[r2SCAN+U+rVV10] NaMnF4 (C2/m): volume = 12.7 Å³/atom; vs experiment: NaMnF4 (P21/c): volume 12.81 Å³/atom (diffraction)